PBE run on Bi3Pt2Sb [R-3], Cd atom occupying a Sb lattice site, 1/4 substitution (remark: doubtful: it includes the strain energy of another functional's geometry) finished: substitutional energy = 0.97 eV
PBE+D3 run on chalcopyrite SnMgP2 finished: maximum zone-centre phonon frequency ω_max of the modelled cell = 368.7 cm⁻¹
HSE06@PBE run on chalcopyrite MgSiN2 [I-42d], (110) surface, 4.9 Å film finished: computed minimum direct band gap = 3.498 eV [expt.: MgSiN2 (Pna21): smallest direct gap = 6.35 eV (film, optical transmittance)]
PW91 run on Cr2MnO4 [Fd-3m] (remark: not the ground state) finished: V/N = 11.0 Å3/atom [expt.: volume = 10.72 Å³/atom (diffraction)]